{"formula": "trigonal Cs3Cl2Br", "sg": "P-3m1", "xc": "HSE06", "calculated electronic band gap [eV]": 5.67}
{"formula": "TaPt2", "sg": "Cmcm", "xc": "SevenNet-0 (machine-learned potential)", "formation energy [eV/atom]": -0.76}
{"formula": "rhombohedral Zr2Ir3Cd2", "sg": "R-3m", "xc": "vdW-DF-C09", "density of states within about 0.2 eV of the Fermi energy [states/eV per atom]": 0.501}
{"formula": "orthorhombic CsYLuF7", "sg": "Amm2", "xc": "SevenNet-0 (machine-learned potential)", "remark": "without LO-TO splitting", "maximum zone-center phonon frequency (no LO-TO splitting) [1/cm]": 481}
{"formula": "defect chalcopyrite CdIn2Te4", "case": "at a pressure of 4 GPa", "xc": "PBEsol", "remark": "without LO-TO splitting", "maximum zone-center phonon frequency (no LO-TO splitting) [1/cm]": 194, "experiment": "CdIn2Te4 (I-42m) at ambient pressure: highest zone-centre phonon = 169 cm⁻¹ (infrared reflectivity)"}
{"formula": "monoclinic In4TeSe2S", "sg": "Cm", "case": "(100) biaxial strain, ε = -4.5%", "xc": "r²SCAN+D3(BJ)", "lowest q = 0 optical phonon frequency ν_opt (minus sign if imaginary) [1/cm]": 39.44}
{"formula": "tetragonal BaAg3Ga", "sg": "I4mm", "xc": "PBEsol", "ρλ along the c-axis [10⁻¹⁶ Ω m²]": 23.68}
{"formula": "rhombohedral Al7P2As4Sb", "sg": "R3m", "xc": "r²SCAN+D3(BJ)", "average volume per atom [Å^3/atom]": 22.7}
{"formula": "W2STeSe2", "sg": "Cm", "xc": "rVV10", "remark": "doubtful: it relaxed to a cell whose proportions differ from the given one's by over 8%", "compression modulus [GPa]": 50}
{"formula": "GeSi4C5", "sg": "R3m", "xc": "HISS", "calculated lowest direct band-gap energy E_dir [eV]": 4.271}
{"formula": "trigonal Rb3BrI2", "sg": "P-3m1", "xc": "N12", "effective mass of electrons [m_0]": 0.36}
{"formula": "rhombohedral TaNb2Au6", "sg": "R-3m", "xc": "HSE06", "average volume per atom [Å^3/atom]": 17.1}
{"formula": "tetragonal BaCuF4", "sg": "P4/mbm", "xc": "HSE06", "average volume per atom [Å^3/atom]": 16.5, "experiment": "BaCuF4 (Cmc21): volume = 14.46 Å³/atom (diffraction)"}
{"formula": "monoclinic Ba2MgCdAu4Zn4", "sg": "C2/m", "xc": "PBEsol", "formation energy [eV/atom]": -0.45}
{"formula": "Heusler MnPd2Sn", "xc": "LDA", "remark": "without LO-TO splitting", "maximum zone-center phonon frequency (no LO-TO splitting) [1/cm]": 182}
{"formula": "tetragonal Cr2Ru5Ir", "sg": "I4/mmm", "xc": "LDA", "remark": "not the ground state; doubtful: it includes the strain energy of another functional's geometry", "excess enthalpy over a mechanical mixture of Pm-3m CrIr3 and Pm-3m CrRu3 [meV/atom]": -22.12}